Simulation summary

Q: What does r²SCAN+rVV10 give for BaMo3Se3 in P63/m?
A: The E_f is -0.98 eV per atom.

Q: What does r²SCAN+rVV10 give for orthorhombic Mg2AlSbTe2 in #44?
A: The E_f is -0.69 eV per atom.

Task: estimate the optB88-vdW result for rhombohedral Sr3AsP in #148.
Answer: E_f -1.18 eV per atom

In the lab, K2SiF6 (Fm-3m) shows a formation enthalpy of -2956 kJ/mol (298.15 K, National Bureau of Standards evaluated thermochemical data).
Task: estimate the vdW-DF-cx result for cubic K2SiF6.
Answer: E_f -3.24 eV per atom

Task: estimate the r²SCAN result for cubic Rh2FeAl in #225.
Answer: E_f -0.72 eV per atom

Task: estimate the r²SCAN result for RhOF in F-43m.
Answer: E_f -1.17 eV per atom

Q: What does r²SCAN give for cubic ScPdCu4 in #216?
A: The E_f is -0.35 eV per atom.

Task: estimate the r²SCAN result for trigonal K3V5O14 in #157.
Answer: E_f -2.51 eV per atom